Calculated properties

ordered Mg0.5Zn0.5O (space group R-3m) | GGA-PBEsol | atomic volume 10 A^3/atom
tetragonal HfH2, +1.6% (001) biaxial strain | PET-MAD-S 1.6 (machine-learned potential) (remark: doubtful: it relaxed to a cell whose proportions differ from the given one's by over 8%) | atomic volume 9 A^3/atom [observed: unstrained HfH2 (I4/mmm): volume 8.77 Å³/atom (diffraction)]
C2 V1 W1 (space group P-3m1) | MACE-MPA-0 (machine-learned potential) | atomic volume 10 A^3/atom
Cl1 O3 Rb1 (space group R3m) | r²SCAN | atomic volume 17 A^3/atom [observed: volume 17.51 Å³/atom (diffraction)]
BeZnTe2 (space group P-4m2) | GGA-PBEsol | atomic volume 25 A^3/atom
rock-salt TiN, -1.2% axial strain in the [110] direction | GGA-PBEsol | atomic volume 9 A^3/atom [observed: unstrained TiN (Fm-3m): volume 9.51 Å³/atom (diffraction)]
TaZrC2 (space group I41/amd) | PET-MAD-S 1.6 (machine-learned potential) | atomic volume 12 A^3/atom
cubic Na3Sb | DFT-LDA | atomic volume 24 A^3/atom [observed: Na3Sb (P63/mmc): volume 29.48 Å³/atom (diffraction)]
ordered Ga0.5Al0.5P (space group P-4m2) | WC | atomic volume 21 A^3/atom
Mo2 Nb1 (space group P-3m1) | DFT-LDA | atomic volume 16 A^3/atom
B2 ZrRu (space group Pm-3m) | GGA-PBE | atomic volume 17 A^3/atom [observed: volume 17.16 Å³/atom (diffraction)]
wurtzite ZnS (space group P63mc), -1% biaxial strain in the (0001) plane | GGA-PBEsol | atomic volume 19 A^3/atom [observed: unstrained ZnS (P63mc): volume 19.81 Å³/atom (diffraction)]
B1 CdO | GGA-PBEsol | atomic volume 13 A^3/atom [observed: volume 12.95 Å³/atom (diffraction)]
Zr4CN3 (space group Pm-3m) | revPBE | atomic volume 12 A^3/atom
blue gold (AuIn2), -1% (001) biaxial strain | CHGNet 0.3.0 (machine-learned potential) | atomic volume 25 A^3/atom [observed: unstrained AuIn2 (Fm-3m): volume 22.91 Å³/atom (diffraction)]
Ge2 Ta1 Zr1 (space group P4/mmm) | GGA-PBE | atomic volume 19 A^3/atom
Mg1 Pb2 S3 (space group P-3m1) | DFT-LDA | atomic volume 22 A^3/atom
antifluorite Mg2Sn, +1.5% (001) biaxial strain | GGA-PBEsol | atomic volume 26 A^3/atom [observed: unstrained Mg2Sn (Fm-3m): volume 25.80 Å³/atom (diffraction)]
hcp Lu | r²SCAN | atomic volume 29 A^3/atom [observed: volume 29.69 Å³/atom (diffraction)]
WNi (space group Pm-3m) | revPBE | atomic volume 14 A^3/atom
ordered In0.75Al0.25P (space group P-4m2) | GGA-PBEsol | atomic volume 24 A^3/atom
ZnO (space group F-43m) | RPBE | atomic volume 13 A^3/atom [observed: ZnO (P63mc): volume 11.90 Å³/atom (293 K, diffraction)]
B1 RbCl | PET-OMAD-S (machine-learned potential) | atomic volume 35 A^3/atom [observed: volume 35.60 Å³/atom (diffraction)]
face-centered cubic Ir, -1.5% (001) biaxial strain | MEAM (force field) | atomic volume 14 A^3/atom [observed: unstrained Ir (Fm-3m): volume 14.15 Å³/atom (diffraction)]